Compound & Space group & System & Theory & Volume per atom [Å^3/atom] & observed \\
\hline
Mg2NbPd3 & P4/mmm & - & DFT-PBEsol & 15.5 & - \\
SiBr2Cl & C2/m & - & r2SCAN+D3(BJ) & 32.2 & - \\
ordered Ga0.625Sc0.375N & P3m1 & - & DFT-r2SCAN & 12.5 & - \\
Ga5AlN6 & Cmmm & -1% biaxial strain in the (001) plane & MACE-MPA-0 (machine-learned potential) & 9.4 & - \\
AuAgF6 & R-3 & - & HISS & 18.1 & - \\
La2ZnGa & P4/mmm & - & PET-OMat-S (machine-learned potential) & 26.8 & - \\
cubic CaZrF6 & Fm-3m & +0.8% biaxial strain in the (001) plane & rMS-RPBEl & 20.8 & - \\
K2ZnTe2 & Ibam & - & DFT-r2SCAN & 35.7 & - \\
AuIn2 & Fm-3m & - & DFT-HSE06 & 23.8 & volume = 22.91 Å³/atom (diffraction) \\
La2PdSi3 & C2 & - & DFT-PBEsol & 21.1 & - \\
TiFeIrIn & F-43m & - & DFT-r2SCAN & 14.7 & - \\
Hf2TiS3Se3 & R3 & - & rVV10 & 23.2 & - \\
Mg2SnSiN4 & I-42m & 20 GPa & DFT-r2SCAN & 10.9 & - \\
Y2AgPt5P2 & I4mm & - & PET-MAD-S 1.6 (machine-learned potential) & 17.7 & - \\
MgAl2Si2 & P-3m1 & - & LAK & 19.1 & - \\
SrPd2Ga & R-3m & - & DFT-HSE06 & 22.2 & - \\
ZrTe2S6 & C2/m & - & r2SCAN+D3(BJ) & 24.4 & - \\
ScNiC2 & Amm2 & - & DFT-PBEsol & 10.4 & - \\
AlGa2P2Sb & Cm & ε_biax = +2% in the (100) plane & PET-OMAD-S (machine-learned potential) & 23.3 & - \\
TiMoPtAl5 & Pmm2 & - & AM05 & 14.9 & - \\
Al2SnGeSe3S & Cm & - & DFT-PBEsol & 23.2 & - \\
ZrAgCu4 & F-43m & - & PET-OMat-S (machine-learned potential) & 14.2 & - \\
Sr8IrRu3 & Pm-3m & - & DFT-r2SCAN & 31.3 & - \\
YScV2O8 & I-4 & - & DFT-PBEsol & 10.9 & - \\